Calculated properties

Calculations on CuFeO₃ (Pnma, no. 62) with r²SCAN+U yield a largest atomic moment of 3.68 μB, a magnetisation of 0.00 T and a lead of parallel spins over the best other order of -233 meV per magnetic atom.

Calculations on the RhTiVO₆(100) surface (P2₁, no. 4) with r2SCAN yield an adsorption energy of whole CH4 in r2SCAN of -0.51 eV.

Calculations on CaNi3O6 (R-3) with r²SCAN+U yield a density of 4.43 g/cm³ and an energy above competing phases of 11 meV/atom.

With r2SCAN, we obtain for Ac₂GaAlO₆ (Fm3̄m, no. 225) a shear modulus of 123 GPa and a Young's modulus of 305 GPa.

Calculations on MgHf(BO₃)₂ (R3̄, no. 148) with r²SCANh yield a calculated band gap of 6.51 eV.

With r2SCAN, we obtain for Ta₁₅SnGeC₁₄ (P2₁/m, no. 11) an energy of formation of -0.62 eV/atom.

Calculations on PdW₄S₈ (P6₃mc, no. 186) with r2SCAN yield a volume of 18.8 Å³/atom.

Calculations on lanthanum diselenide (P2₁/c, no. 14) with HSE06 yield a calculated band gap of 0.74 eV. When LaSe2 (P21/c) is measured, the band gap is 1.06 eV (film, optical transmission).

Calculations on the platinum digermanide(111) surface (Fm3̄m, no. 225) with learned potential, on a structure that it relaxed and DFT didn't yield an adsorption energy of CO by a learned potential, on a structure that it relaxed and DFT didn't of -0.12 eV.

With r2SCAN, we obtain for a neutral O monovacancy (V_O) in Ag₂ZnSiO₄ (Pc, no. 7) (O-rich limit) a defect formation energy of 3.71 eV.

With PBEsol, we obtain for copper(I) orthovanadate (I4̄2m, no. 121) a net moment of 0.00 μB/atom.

With r2SCAN, we obtain for the (11-2) surface of Ta2Co2GeSi (P21/m) (no spin) a surface energy of 2.48 J/m2.

With r2SCAN, we obtain for strontium lutetium oxide (Pnma, no. 62) a net moment of 0.00 μB/atom.

Calculations on Y₃BiO₇ (Cmcm, no. 63) with HSE06 yield a calculated least direct gap of 3.34 eV, a density of 6.48 g/cm³ and an energy above competing phases of 11 meV/atom.

With r²SCAN+rVV10, we obtain for NiFeZr8Ru7Te8 (F-43m) a density of 8.71 g/cm³, an energy above competing phases of 119 meV/atom and a cohesive energy of 5.66 eV/atom.

With r2SCAN, we obtain for double perovskite Ca₂AlTaO₆ a density of 5.76 g/cm³, an energy above competing phases of -31 meV/atom and a cohesive energy of 6.64 eV/atom.